Computed values

| formula | symmetry | system | functional | remark | highest optical phonon frequency at Γ [cm⁻¹] | observed |
|---|---|---|---|---|---|---|
| WTaCAl | R3m | - | MACE-MPA-0 (machine-learned potential) | without LO-TO splitting | 513 | - |
| Al₂BaB₂O₇ | R32 | -3% biaxial strain parallel to (0001) | GGA-PBEsol | without LO-TO splitting | 1299 | - |
| NbBiO₄ | Cmmm | - | SevenNet-l3i5 (machine-learned potential) | without LO-TO splitting | 708 | NbBiO4 (Pnna): highest zone-centre phonon = 894 cm⁻¹ (powder, Raman scattering at room temperature) |
| Pd3Ni5Si8 | Pm | - | MACE-MPA-0 (machine-learned potential) | without LO-TO splitting | 375 | - |
| Ni₃Pt₃Fe₂ | P4mm | - | EAM (force field) | without LO-TO splitting | 285 | - |
| SnPbS₂ | R3̄m | keeping the PbSnSe₂ lattice | PET-OMAD-S (machine-learned potential) | without LO-TO splitting | 198 | - |
| SrCuOTe | Cmcm | - | GGA-PBEsol | without LO-TO splitting | 575 | - |
| α-Si₃N₄ | - | - | r2SCAN+D4 | without LO-TO splitting | 1044 | highest zone-centre phonon = 1034 cm⁻¹ (powder, Raman spectroscopy at room temperature) |